Calculated properties

Ni2Pd2SiGe3 (Pm, No. 6), superlattice with 1/1 periodicity by DFT-PBEsol -> ΔH_f -0.5 eV per atom
SrTiO3 (P4mm) by DFT-PBEsol -> electron effective mass 0.59 m0 [lab value: SrTiO3 (Pm-3m): electron mass = 1.5 mₑ (a cyclotron mass, at a low temperature, by quantum oscillations, on electron-doped single crystals)]
MgCdO2 (P-4m2) by DFT-PBE -> electron effective mass 0.22 m0
GaAlSb2 (P-4m2, No. 115) by LAK -> mean atomic volume 31 Å^3/atom
Li2CuAgF4 (P-6m2, No. 187), superlattice with 1/1 periodicity by PET-MAD-S 1.6 (machine-learned potential) -> ΔH_f -2.1 eV per atom
CoNiAs2 (P-3m1) by DFT-PBE -> calculated bandgap 0.0 eV
Pd2NiPtGe4 (Pm, No. 6), superlattice with 1/1 periodicity by DFT-PBE (remark: doubtful: it includes the strain energy of another functional's geometry) -> ΔH_f -0.4 eV per atom
RhPt (P4/mmm), 3 + 3 superlattice by PW91 -> average DOS within approximately ±0.4 eV of the Fermi level 1.566 states/eV per atom
NaAgIn2Se4 (Pc), 2 + 2 superlattice by PET-OMat-S+D3(BJ) (machine-learned potential) -> mean atomic volume 29 Å^3/atom
TiNbCuRuAl4 (P-4m2), 2 + 2 superlattice by DFT-PBE -> ΔH_f -0.3 eV per atom
Nb2AsP (Imm2, No. 44) by rSCAN -> mean atomic volume 17 Å^3/atom
fcc cobalt by DFT-PBE -> average DOS within approximately ±0.4 eV of the Fermi level 1.141 states/eV per atom, spin polarization near the Fermi level -69.38 %, largest single-site spin moment (m_max) 1.680 Bohr magnetons, ħω_p (directional average) 7.444 eV, directionally averaged resistivity–mean free path product 4.582 10⁻¹⁶ Ω m² [lab value: Co (P63/mmc): plasma energy = 3.97 eV (Drude fit by eye to infrared optical constants), product of resistivity and mean free path = 12.2 10⁻¹⁶ Ω m² (film, by Fuchs' model, Fuchs-Sondheimer fit of resistivity against thickness); Co (cubic close-packed (fcc), nanocrystalline, Fm-3m): ordered moment = 1.8 μB (film, 21.6 nm, for Co, 300 K, SQUID magnetometry)]